When the (0001) surface of Ta₂NbCo₉ in R3̄m (12.3-Å-thick slab) is calculated with r2SCAN, the computed E_gap is 0.00 eV.

We ran HSE06@PBE on the (101̄0) surface of Al₂GaB₃N₆ in P31m (12.8-Å-thick slab) and found that its computed E_gap is 3.73 eV.

We ran HSE06+D3 on MgSn₂O₃ in Pmm2 and found that its computed E_gap is 1.32 eV.

When the (100) surface of CaMnIrGe2 in I-4m2 (8.0 Å film) is calculated with HSE06, the computed E_gap is 0.00 eV.

When a 2D form of MoReS₃Te in Pm (N = 5 layers) is calculated with LDA, the computed E_gap is 0.00 eV.

We ran LDA on the (112̄0) surface of CoCuSnBi in P3m1 (8.1-Å-thick slab) and found that its computed E_gap is 0.00 eV.

When the (0001) surface of Co in P6/mmm (8.0-Å-thick slab) is calculated with HISS, the computed E_gap is 0.00 eV. As measured, bulk Co (P63/mmc) has a band gap of 0 eV (a metal, no gap).

We ran HSEsol on the (100) surface of Rb₂RuCl₅Br in I4mm (10.6-Å-thick slab) and found that its computed E_gap is 1.46 eV.

We ran HISS on the (100) surface of In3N2P in Imm2 (3.7 Å film) and found that its computed E_gap is 2.71 eV.

We ran HSE06 on the (010) surface of MgIrP in P21/c (10.3 Å film) and found that its computed E_gap is 0.00 eV.

We ran HISS on a sheet of YBr3 in R-3 (2 layers) and found that its computed E_gap is 5.82 eV.

When the (110) surface of CdPo in F4̄3m (9.5-Å-thick slab) is calculated with PBEsol, the computed E_gap is 0.75 eV.

When a 2D form of Zr₃TiS₈ in R3̄m (1-layer) is calculated with evGW0@r2SCAN, the computed E_gap is 2.52 eV.

When a (001) film of NbIr (about 10 Å thick, with V for the outermost Nb) is calculated with HSE06, the computed E_gap is 0.00 eV.

We ran AM05 on Ba₂Pd₂LiAgZn₂ in Pm and found that its computed E_gap is 0.00 eV.

When a 2D form of MnCoTe₂ in P4̄m2 (N = 2 layers) is calculated with rVV10 (remark: doubtful), the computed E_gap is 0.00 eV.

We ran HSE06 on K₂I₃Br in C2/m and found that its computed E_gap is 2.77 eV.

We ran HSE06 on HfB₁₂ in Fm3̄m and found that its computed E_gap is 0.00 eV.

We ran HSE06 on LaVNiP₂ in I4̄m2 and found that its computed E_gap is 0.00 eV.

We ran HSE06 on AgSn₂Sb in R3̄m and found that its computed E_gap is 0.00 eV.

We ran r2SCAN on CsRbAg₆Te₄ in C2/m and found that its computed E_gap is 2.05 eV.

When antiperovskite Sc₃InN is calculated with HSE06, the computed E_gap is 0.00 eV.

We ran HSE12 on the (100) surface of Mg2LaZn2 in I4/mmm (8.6 Å film) and found that its computed E_gap is 0.00 eV.

When Zn₂Si₂Bi₃P in P1 is calculated with HSE06, the computed E_gap is 0.36 eV.

When Ba₂PbF₆ in Immm is calculated with HISS, the computed E_gap is 6.94 eV.

We ran HSE06 on the (101̄0) surface of RuCoNi₂ in R3̄m (5.1-Å-thick slab) and found that its computed E_gap is 0.00 eV.

We ran HSE06 on the (010) surface of YAgSnTe₃ in P2₁/m (8.5-Å-thick slab) and found that its computed E_gap is 1.35 eV.

When the (010) surface of InBi in Pmmn (8.5 Å film) is calculated with r2SCAN, the computed E_gap is 0.00 eV.

When the (112̄0) surface of Zr₂N₂S in P3̄m1 (3.6-Å-thick slab) is calculated with HLE17, the computed E_gap is 1.44 eV. As measured, Zr2N2S (P63/mmc) has an optical gap of 2.9 eV (film, nanostructure, 99 nm, ellipsometry).

When the (001) surface of scheelite-type ScVO₄ in I4₁/a (5.3-Å-thick slab) is calculated with HISS, the computed E_gap is 5.47 eV. As measured, bulk ScVO4 (I41/amd) has an optical gap of 3.49 eV (77 K, lowest band of the luminescence excitation spectrum).

When Ag₂GeSTe₂ in Cmc2₁ is calculated with HSE06, the computed E_gap is 0.72 eV.

We ran HSE12s on the (11-20) surface of SrCaAu2Zn2 in P-3m1 (9.0 Å film) and found that its computed E_gap is 0.00 eV.